Computed values

OFR2 gives CsNaCd2Sb2 (P-3m1) a theoretical Eg of 0.00 eV.

EAM (force field) gives Ta2MoCo6Al3 (P4/mmm) (remark: doubtful: it relaxed to a cell whose proportions differ from the given one's by over 8%; without LO-TO splitting) a top zone-centre optical mode of 292 cm⁻¹.

HISS gives BaCo₂Si (P6₃/mmc) a theoretical Eg of 0.00 eV.

r2SCAN meta-GGA gives W2RuCo5 (Amm2) (+1.5% uniaxial strain along [010]) an electronic density of states near the Fermi level (within about 0.2 eV) of 0.857 states/eV per atom, a strain energy of 3.428 meV per atom and a uniaxial stress (+ tensile, − compressive) of 6.002 GPa.

AM05 predicts that Hf4N2O5 (I4cm) has a theoretical smallest direct gap of 2.894 eV.

GGA-PBEsol predicts that PbHg₄Te₅ (I4̄m2) has an E_form of -0.12 eV/atom.

PET-OMAD-S (machine-learned potential) gives In₅BAs₄Sb₂ (P3m1) an incompressibility of 52 GPa.

MACE-MPA-0 (machine-learned potential) predicts that Fe₄CoAs₄ (I4/m) has an incompressibility of 73 GPa.

HSE06 hybrid DFT gives NbVRu3Si2 (R3m) a theoretical smallest direct gap of 1.364 eV.

PET-MAD-S 1.6 (machine-learned potential) predicts that Ba₂Zn₂AsSbF₂ (P4mm) has a softest optical mode frequency at q = 0 (negative if unstable) of 63.84 cm⁻¹.

MACE-MPA-0 (machine-learned potential) gives Gd3HfO (P-4m2) a GH of 42.01 GPa, a Young's modulus (Voigt–Reuss–Hill average) of 108.8 GPa, a maximum phonon frequency at Γ (simulation cell) of 354.4 cm⁻¹, a ν_VRH of 0.294, a polycrystalline longitudinal elastic wave velocity vl of 3.884 km s⁻¹ and a transverse sound velocity vt of the polycrystalline aggregate of 2.096 km s⁻¹.

CHGNet 0.3.0 (machine-learned potential) predicts that KPrS₂ (R3̄m) has a GH of 12.49 GPa, a Young's modulus (Voigt–Reuss–Hill average) of 32.93 GPa, a C11 of 51.40 GPa, a C12 of 21.89 GPa, a C13 of 22.01 GPa and a C33 of 39.92 GPa.

r2SCAN meta-GGA predicts that YIr₂In (P6₃/mmc) (+4.5% [11̄00] uniaxial strain) has an a of 4.664 Å, a lattice constant c of 8.814 Å, a ρ_calc of 12.21 g/cm³, a mean nearest-neighbour (NN) spacing of 2.695 Å, a shortest bond length from Ir to its first coordination sphere of 2.539 Å and a longest Ir bond length in the first coordination shell of 3.430 Å.

GGA-PBEsol predicts that CsRbSnF₆ (P312) (remark: doubtful) has a hole effective mass mh* harmonically averaged over directions of 3.997 m_e.

rVV10 gives C₃₄H₄₄ (P1̄) (1 GPa) (remark: doubtful: the cell isn't fully relaxed) a hole effective mass mh* harmonically averaged over directions of 6.283 m_e.

GGA-PBEsol gives Cs₂KHfOF₅ (I4mm) an E_form of -3.19 eV/atom.

HSE06 hybrid DFT gives MgBeCd₂Te₄ (P3m1) (using the MgBeZn₂Te₄ cell parameters) a conduction-band effective mass of 0.18 m_e.

PBE0 gives ZnTe (Pnma) (1 GPa) a theoretical smallest direct gap of 3.107 eV. In experiments on ZnTe (F-43m) at ambient pressure, the band gap is 2.26 eV (298 K).

mBJ gives SiC (P3m1) (+1% [11̄00] uniaxial strain) a theoretical Eg of 2.64 eV. Experimentally, unstrained SiC (α (mainly 6H), P63mc) has a band gap of 2.86 eV (298 K).

PBEsol+DMFT gives Zn2CrO4 (C2/c) a max. long-lived d moment (PM state) of 1.854 μB and a maximum equal-time d-shell moment of 2.213 μB.

r2SCAN+D3(BJ) gives Pt4S5Te3 (Pm) (+3% shear strain between [100] and [010]) an electronic density of states near the Fermi level (within about 0.4 eV) of 0.240 states/eV per atom, a strain energy of 3.702 meV per atom and a shear stress component of 1.884 GPa.

DFT-LDA predicts that Tl₂LiMnH₆ (P3̄m1) has a net magnetic moment μ of 0.20 μB/atom.

MS-B86bl predicts that Sn₉Si₂C (P3m1) has a theoretical Eg of 0.00 eV.

DFT-LDA gives Heusler MnRu₂Sb an electronic density of states near the Fermi level (within about 0.2 eV) of 0.662 states/eV per atom, a Fermi-surface average of vF of 2.718 10⁵ m/s, a spin polarization P close to the Fermi level of 96.31 % and a largest local magnetic moment (spin contribution) of 3.292 μB. Experiment gives MnRu2Sb (Fm-3m) an ordered moment of 4.4 μB (for Mn, neutron diffraction).